DFT results

Calculations on GeBi2Te4 (space group R-3m, #166) with rVV10 yield a softest optical mode frequency at q = 0 (negative if unstable) of 14.87 cm^-1. Calculations on Ga2AsBi (space group P-4m2) (-2.25% biaxial strain in the (110) plane) with DFT-r2SCAN yield a strain energy of 8.028 meV atom⁻¹ and an average in-plane stress (σxx + σyy)/2 (tensile > 0) of -2.198 GPa. Calculations on Ag3InO2 (space group Cmme, #67) with DFT-PBE yield an atomic volume of 19.3 Å3/atom. Calculations on NiCo6W3Nb3 (space group Cm, #8) with PET-OMat-S (machine-learned potential) (remark: without LO-TO splitting) yield a maximum zone-center phonon frequency (no LO-TO splitting) of 355 cm^-1. Calculations on L10 PtZn (space group P4/mmm) with RPBE yield a C13 of 135.7 GPa, a C33 of 195.3 GPa, a C44 of 72.82 GPa, a VRH Poisson's ratio of 0.333, a polycrystalline longitudinal sound velocity of 4.084 km/s and an aggregate shear-wave velocity VS of 2.044 km/s. With rev-vdW-DF2, we obtain for FeC2N2Te2 (space group C2/m) (remark: doubtful) a CBM effective mass of 0.53 m_0. Calculations on SnZnCdO4 (space group Pmma, #51) ((001) biaxial strain, ε = -1.6%) with vdW-DF-cx yield a calculated minimum direct band gap of 0.417 eV. With DFT-PBE, we obtain for an atomically thin sheet of NbCrTe4 (strained +2% along both in-plane axes) a net magnetization of 0.42 μ_B/atom. Calculations on ZrPbLa2O6 (space group R-3, #148) with SevenNet-l3i5 (machine-learned potential) yield a C44 of 34.22 GPa, a VRH Poisson's ratio of 0.310, a polycrystalline longitudinal sound velocity of 4.575 km/s, an aggregate shear-wave velocity VS of 2.402 km/s and a θD^el of 311.2 K. Calculations on ReMo2TiS8 (space group Imm2, #44) (+0.5% [100] uniaxial strain) with GFN1-xTB (tight binding) (remark: doubtful: it relaxed to a cell whose proportions differ from the given one's by over 8%) yield an atomic volume of 17.1 Å3/atom. With DFT-r2SCAN, we obtain for ferroelectric lithium tantalate ((11-20) biaxial strain, ε = +2.4%) a calculated band gap of 4.13 eV. When unstrained LiTaO3 (R3c) is measured, the band gap is 4.53 eV (powder, diffuse reflectance). Calculations on AlW4C3 (space group P63/mmc, #194) with PET-OMAD-S (machine-learned potential) yield a bulk modulus of 242 GPa. Calculations on half-Heusler lithium zinc phosphide (-0.5% [001] uniaxial strain) with DFT-PBEsol (remark: without LO-TO splitting) yield a maximum zone-center phonon frequency (no LO-TO splitting) of 384 cm^-1. Experimentally, unstrained LiZnP (F-43m) has a highest zone-centre phonon of 363 cm⁻¹ (Raman scattering). With DFT-PBEsol, we obtain for an atomically thin sheet of ZrSSe (cell parameters taken from SnSSe) an ionization potential of 5.89 eV. With DFT (LDA), we obtain for ordered Sn0.25Si0.75C (space group P-43m, #215) (+0.5% [111] uniaxial strain) a strain energy of 0.409 meV atom⁻¹ and an axial stress under uniaxial loading (tensile positive) of 2.334 GPa. With DFT-PBE, we obtain for GaLi3 (space group Fm-3m, #225) an a of 6.381 Å, a ρ of 2.315 g/cm³ and an average nearest-neighbour interatomic distance of 2.763 Å.